{"compound": "ZnSnO3", "space_group": "P2/c", "system": "-1% biaxial strain in the (001) plane", "method": "PBE", "volume [Å³/atom]": 11.6}
{"compound": "ZrSnSe2Te2", "system": "sheet", "method": "HSE06", "computed band gap [eV]": 0.00}
{"compound": "monoclinic O6PtSeSr2", "space_group": "C2/m", "method": "SevenNet-l3i5 (machine-learned potential)", "energy of formation [eV/atom]": -1.53}
{"compound": "monoclinic AgBr4Sb", "space_group": "P2/m", "system": "external pressure of 1 GPa", "method": "LDA", "volume [Å³/atom]": 27.7}
{"compound": "reidite (O4SiZr)", "system": "external pressure of 3 GPa", "method": "PBEsol", "density [g/cm³]": 5.248, "mean distance to the nearest neighbour [Å]": 1.741, "shortest distance from Zr to another atom [Å]": 2.128, "lab value": "O4SiZr (reidite, scheelite type, I41/a) at ambient pressure: density = 5.16 g/cm³"}
{"compound": "Li2NbBiO6", "space_group": "R3", "method": "optB88-vdW", "mean electron mass [m_e]": 0.62}
{"compound": "cubic In2NiSn", "space_group": "Fm-3m", "method": "r²SCAN", "computed band gap [eV]": 0.00}
{"compound": "CuPt-ordered GaP0.5As0.5", "method": "r2SCAN+D3(BJ)", "energy relative to the P3m1 order with 33% unlike pairs [meV/atom]": 0.079}
{"compound": "trigonal Ga3InSSe3", "space_group": "P3m1", "method": "r2SCAN+D3(BJ)", "mean electron mass [m_e]": 0.18}
{"compound": "tetragonal O6SnSr2Ti", "space_group": "P4/mmm", "method": "rigid-ion Morse (force field)", "volume [Å³/atom]": 12.8}
{"compound": "trigonal AuBSe2", "space_group": "P3m1", "method": "r²SCAN", "remark": "doubtful", "mean Fermi velocity [10⁵ m/s]": 7.861}
{"compound": "rhombohedral iron(II) selenide", "space_group": "R-3m", "method": "PBEsol", "density of states within about 0.4 eV of the Fermi level [states/eV per atom]": 0.772, "largest spin moment on one atom [μB]": 2.747}
{"compound": "trigonal germanium diselenide", "space_group": "P-3m1", "method": "rev-vdW-DF2", "density of states within about 0.2 eV of the Fermi level [states/eV per atom]": 0.318, "mean Fermi velocity [10⁵ m/s]": 3.342, "shear modulus (Hill average) [GPa]": 16.42, "Young's modulus (Hill average) [GPa]": 42.60, "elastic constant C11 [GPa]": 101.8, "elastic constant C12 [GPa]": 41.30, "lab value": "GeSe2 (amorphous): shear modulus = 11 GPa, Young's modulus = 27.5 GPa"}
{"compound": "hexagonal Mo3ReS8", "space_group": "P-6m2", "method": "LDA (VWN)", "remark": "doubtful", "largest spin moment on one atom [μB]": 0.000}
{"compound": "rhombohedral Al2GaO6Sc", "space_group": "R3", "system": "+4.5% (0001) biaxial strain", "method": "PBEsol", "computed band gap [eV]": 3.25}
{"compound": "orthorhombic C2WZr", "space_group": "Pmm2", "method": "r²SCAN", "energy of formation [eV/atom]": -0.10}
{"compound": "rhombohedral ordered Ge0.9Si0.1", "space_group": "R3m", "system": "-3.6% (0001) biaxial strain", "method": "HSE06", "computed band gap [eV]": 0.73}
{"compound": "hexagonal La2O3", "space_group": "P-3m1", "system": "at 3 GPa", "method": "PBE", "remark": "doubtful", "volume [Å³/atom]": 16.3, "lab value": "La2O3 (Ia-3) at ambient pressure: volume = 18.62 Å³/atom (diffraction)"}
{"compound": "monoclinic AlAs4GaIn2", "space_group": "Cm", "system": "in the unit cell of In2GaAlP4", "method": "r²SCAN", "computed band gap [eV]": 1.31}
{"compound": "rhombohedral Na2NbO6Ta", "space_group": "R3", "method": "SevenNet-0 (machine-learned potential)", "elastic constant C44 [GPa]": 40.46, "Poisson's ratio (Hill average)": 0.299, "longitudinal speed of sound in a polycrystal [km/s]": 5.677, "transverse speed of sound in a polycrystal [km/s]": 3.038, "elastic Debye temperature [K]": 436.5}
{"compound": "orthorhombic GeO6Si2", "space_group": "C222", "system": "uniaxial strain ε = -0.75% along [001]", "method": "PET-OMAD-S (machine-learned potential)", "energy relative to the unstrained cell [meV/atom]": 0.191, "uniaxial stress, positive in tension [GPa]": -0.561}
{"compound": "tetragonal Ge2Pd2Sr", "space_group": "I4/mmm", "method": "rSCAN", "computed band gap [eV]": 0.00, "lab value": "band gap = 0 eV (a metal, no gap)"}
{"compound": "trigonal Co4Fe3Ni2Si3", "space_group": "P-3m1", "method": "AM05", "remark": "doubtful: the average over energy may be far from the value at the Fermi level itself, and can even change the other way", "density of states within about 0.4 eV of the Fermi level [states/eV per atom]": 0.965}
{"compound": "YSc2In2N5", "space_group": "Imm2", "method": "PET-MAD-S 1.6 (machine-learned potential)", "volume [Å³/atom]": 12.5}